compound & symmetry & case & theory & remark & result & measured \\
\hline
Sr$_2$LaTaO$_6$ & R$\bar{3}$ & - & MS1 & - & heat of formation -3.20 eV atom⁻¹ & - \\
Mg3Y6Al2In & Immm & - & HSE12s & - & calculated bandgap 0.00 eV & - \\
Ag$_2$Cu$_2$TiTe$_4$ & I$\bar{4}$2m & +0.75% biaxial strain in the (001) plane & DFT (PBEsol) & - & E$_{strain}$ 0.579 meV atom⁻¹; average in-plane stress (tensile positive) 0.483 GPa & - \\
B$_7$N$_5$P$_2$ & I$\bar{4}$m2 & - & DFT (PBEsol) & - & cell volume per atom 7.3 A^3/atom & - \\
HfCuGe & P4/nmm & - & DFT (r2SCAN) & - & density 10.99 g/cc; mean nearest-neighbour distance 2.570 angstrom; lattice constant a 3.764 angstrom; cell parameter along the c axis 6.709 angstrom; mean distance between the hafnium site and the 9 closest atoms 2.868 angstrom & - \\
layered antiperovskite Li$_7$O$_2$Br$_3$ & I4/mmm & - & DFT (PBEsol) & - & lowest Γ-point phonon frequency excluding acoustic modes (imaginary reported as negative) 74.28 1/cm; average electronic part of the relative permittivity 3.613; long-wavelength refractive index n$_∞$ averaged over polarisation directions 1.901; Δn (n$_e$ − n$_o$) 0.001 & - \\
magnesium gallium selenide (MgGa$_2$Se$_4$) & P$\bar{4}$2m & - & r2SCAN50 & - & cell volume per atom 24.7 A^3/atom & - \\
YAsO$_3$ & R3m & - & RPA@r2SCAN & - & heat of formation -2.64 eV atom⁻¹ & - \\
wurtzite-derived Zn$_3$MoN$_4$ & - & -2% biaxial strain in the (001) plane & DFT (r2SCAN) & - & E$_{strain}$ 9.052 meV atom⁻¹; average in-plane stress (tensile positive) -6.106 GPa & - \\
cadmoselite (cadmium(II) selenide) & - & +1.5% uniaxial strain along [11-20] & DFT (PBEsol) & - & cell volume per atom 28.2 A^3/atom & unstrained CdSe (P63mc): volume = 28.05 Å³/atom (diffraction) \\
YAlN$_2$ & I$\bar{4}$2d & - & DFT (LDA) & doubtful: it includes the strain energy of another functional's geometry & heat of formation -1.86 eV atom⁻¹ & - \\
LiBeP & F$\bar{4}$3m & - & PET-OMAD-S (machine-learned potential) & - & heat of formation -0.51 eV atom⁻¹ & - \\
TiCu$_4$Al$_3$ & I4/mmm & - & DFT (PBEsol) & - & cell volume per atom 13.1 A^3/atom & - \\
SnGeAs2 & I-42d & - & PET-MAD-S 1.6 (machine-learned potential) & doubtful: it relaxed to a cell whose proportions differ from the given one's by over 8% & heat of formation 0.17 eV atom⁻¹ & - \\
CdBiP & I2$_1$2$_1$2$_1$ & - & DFT (PBEsol) & - & heat of formation 0.07 eV atom⁻¹ & - \\
NbIrNiZn & I$\bar{4}$m2 & - & DFT (r2SCAN) & - & heat of formation -0.42 eV atom⁻¹ & - \\
Ag3BiTe4 & C2/m & - & r2SCAN+SOC & - & calculated bandgap 0.00 eV & - \\
1T-VTe2 & P-3m1 & - & HSE12s & - & largest on-site spin moment 1.968 Bohr magnetons & - \\
Sc4SnO8 & C2/m & - & rigid-ion Morse (force field) & doubtful: it relaxed to a cell whose proportions differ from the given one's by over 8% & G$_H$ 53.25 GPa; isotropic Young's modulus in the Voigt–Reuss–Hill (VRH) scheme 140.5 GPa; polycrystalline Poisson's ratio ν (Hill average) 0.319; longitudinal wave speed c$_L$ in a polycrystal 7.110 km s⁻¹; transverse wave speed c$_T$ in a polycrystalline solid 3.666 km s⁻¹; Debye temperature from elastic constants 510.1 K & - \\
CaPbTi$_2$O$_6$ & Pmm2 & - & DFT (PBEsol) & doubtful: two programs disagree under PBEsol & polycrystalline Poisson's ratio ν (Hill average) 0.268; longitudinal wave speed c$_L$ in a polycrystal 4.646 km s⁻¹ & - \\
Rb$_4$AuHCl$_2$ & P2/m & - & PBEsol+D3 & - & electron effective mass m* 0.46 m0 & - \\
Cu$_3$AsS$_4$ & P$\bar{4}$3m & - & AM05 & - & near-Fermi-level density of states (DOS, window half-width ≈ 0.4 eV) 0.378 states/eV per atom & - \\
Ni2CuAl3 & Cmmm & - & GAM & - & cell volume per atom 12.5 A^3/atom & - \\
scandium orthotantalate (ScTaO$_4$) & P2$_1$/c & - & WC & - & directionally averaged hole effective mass (harmonic mean) 2.745 m0 & - \\